Simulation summary

At the HSE06 level, SnGeSe2 (Pmc21) shows a computed energy gap of 1.13 eV. At the HSE06 level, NaBaMnTaO6 (F-43m) shows a computed energy gap of 2.62 eV. At the HSE06 level, MgBeB4C4 (Cm) shows a computed energy gap of 1.11 eV. According to HSE06, LiTiSCl3 (P2/m) has a computed energy gap of 2.21 eV. According to r2SCAN+rVV10, Ga3S7 (R-3m) has a computed energy gap of 0.00 eV. At the HSE06 level, MgZn3S4 (R3c) shows a computed energy gap of 2.53 eV. Measurements on Zn0.75Mg0.25S (alloy, P63mc) find a band gap of 3.95 eV (film, 300 K, optical transmission). According to HSE06, Sr3MgAs6O18I2 (P3) has a computed energy gap of 3.66 eV. At the HSE06 level, Tm2S3 (Ia-3) (remark: 4f levels left out) shows a computed energy gap of 3.19 eV. As measured, Tm2S3 (cubic) has a band gap of 2.43 eV. According to r²SCAN, Pd3AgGe (P4/nmm) has a computed energy gap of 0.00 eV. At the r2SCAN+U level, monoclinic titanium monoxide shows a computed energy gap of 0.00 eV. At the r²SCAN level, YRh2PdPt4Al4 (I4/mmm) shows a computed energy gap of 0.00 eV. According to r2SCAN+rVV10, FeCuAsI (P21/m) has a computed energy gap of 0.00 eV. According to GW (G0W0 from r2SCAN), CuSi2N3 (Cmc21) has a computed energy gap of 2.97 eV. According to r²SCAN, AlRhZrO5 (Pc) has a computed energy gap of 1.85 eV. At the r²SCAN level, MgFe3Ni3P4 (P-6m2) shows a computed energy gap of 0.00 eV. At the HSE06 level, cubic antiperovskite Ca3PN shows a computed energy gap of 1.63 eV. According to G0W0 with spin-orbit coupling, bismuth tetroxide (BiO2) (C2/c) has a computed energy gap of 2.52 eV. Experimentally, it has an optical gap of 2.0 eV (at an unstated temperature). According to HSE06, TlLaTe2 (Fm-3m) has a computed energy gap of 1.04 eV. At the HSE06 level, MnFeGa2Rh4O12 (P-6m2) shows a computed energy gap of 1.25 eV. At the r²SCAN level, BaTeO2(SO4) (P21) shows a computed energy gap of 2.84 eV. According to r2SCAN+U, NiAs2O4 (P42/mbc) has a computed energy gap of 3.17 eV. According to r²SCAN, Ca5CAs2 (R-3m) has a computed energy gap of 1.17 eV. At the r²SCAN level, Mg2HfGeO6 (P21/c) (without spin polarization) shows a computed energy gap of 4.13 eV. According to r²SCAN, half-Heusler CoMnTe has a computed energy gap of 0.00 eV.